Simulation summary

[BEEF-vdW] silver beryllium arsenide (AgBeAs) (#194) (remark: without LO-TO splitting): highest Γ-point phonon frequency = 575 cm⁻¹
[PBEsol] Pd5Ni (P4/mmm) (remark: without LO-TO splitting): highest Γ-point phonon frequency = 246 cm⁻¹
[PBEsol] TiW2CN2 (Cm) (remark: without LO-TO splitting): highest Γ-point phonon frequency = 719 cm⁻¹
[HSE06] CaMg2Cd2 (I4/mmm), on the lattice of CaMg2Zn2 (remark: without LO-TO splitting): highest Γ-point phonon frequency = 284 cm⁻¹
[optPBE-vdW] magnesium silver gallium telluride (MgAgGaTe3) (#8) (remark: without LO-TO splitting): highest Γ-point phonon frequency = 252 cm⁻¹
[PBEsol] ordered AgGaSe0.5S0.5Te (#5), -0.5% biaxial strain in the (001) plane (remark: without LO-TO splitting): highest Γ-point phonon frequency = 316 cm⁻¹
[rVV10] SbOF (#33) (remark: without LO-TO splitting): highest Γ-point phonon frequency = 639 cm⁻¹
[PBEsol] intermetallic LaAuNiZn (#160) (remark: without LO-TO splitting): highest Γ-point phonon frequency = 208 cm⁻¹
[PBEsol] RbCeS2 (R-3m), +1.2% uniaxial strain along [1-100] (remark: without LO-TO splitting): highest Γ-point phonon frequency = 241 cm⁻¹
[HSE06] intermetallic Ag3TiAl4 (#123), on the lattice of Ag3CoAl4 (remark: without LO-TO splitting): highest Γ-point phonon frequency = 347 cm⁻¹
[MACE-MPA-0 (machine-learned potential)] rubidium zinc fluoride (Rb2ZnF4) (#139), on the lattice of Rb2CdF4 (remark: without LO-TO splitting): highest Γ-point phonon frequency = 386 cm⁻¹
[r2SCAN] Zn2Si2PAs3 (C2) (remark: without LO-TO splitting): highest Γ-point phonon frequency = 456 cm⁻¹
[r2SCAN] Zr4BN3 (#221) (remark: without LO-TO splitting): highest Γ-point phonon frequency = 571 cm⁻¹
[r2SCAN+rVV10] WTaSe3Te (#156), +3% biaxial strain in the (0001) plane, other dimensions held (remark: without LO-TO splitting): highest Γ-point phonon frequency = 280 cm⁻¹
[PET-OMAD-S (machine-learned potential)] SnMg2S3O (#8), +5.4% shear strain between [001] and [010] (remark: without LO-TO splitting): highest Γ-point phonon frequency = 550 cm⁻¹
[CHGNet 0.3.0 (machine-learned potential)] zirconium telluride (ZrTe) (#187), +1.5% uniaxial strain along [11-20] (remark: doubtful: it relaxed to a cell whose proportions differ from the given one's by over 8%; without LO-TO splitting): highest Γ-point phonon frequency = 149 cm⁻¹
[r2SCAN] zirconium palladium antimonide (Zr3Pd4Sb4) (#121) (remark: without LO-TO splitting): highest Γ-point phonon frequency = 219 cm⁻¹
[r2SCAN+D3(BJ)] SbSe2S3F (P1) (remark: without LO-TO splitting): highest Γ-point phonon frequency = 457 cm⁻¹
[HSE06] zinc titanium tin oxide (Zn2TiSnO6) (#146), on the lattice of Zn2HfSnO6 (remark: without LO-TO splitting): highest Γ-point phonon frequency = 659 cm⁻¹
[PBEsol] CaBa3N2O (#123) (remark: without LO-TO splitting): highest Γ-point phonon frequency = 375 cm⁻¹
[PBEsol] intermetallic Ta2MoPd (#225) (remark: without LO-TO splitting): highest Γ-point phonon frequency = 213 cm⁻¹
[PBEsol] SiSe2 (#182) (remark: without LO-TO splitting): highest Γ-point phonon frequency = 431 cm⁻¹; vs expt.: SiSe2 (bulk chain structure of edge-sharing tetrahedra, Ibam): highest zone-centre phonon = 515 cm⁻¹ (Raman)
[PBEsol] ordered Sn0.25Ge0.75Pb2 (#156) (remark: without LO-TO splitting): highest Γ-point phonon frequency = 168 cm⁻¹
[PBEsol] barium cadmium tungsten oxide (Ba2CdWO6) (#87) (remark: without LO-TO splitting): highest Γ-point phonon frequency = 814 cm⁻¹; vs expt.: Ba2CdWO6 (Fm-3m): highest zone-centre phonon = 845 cm⁻¹ (powder, Raman)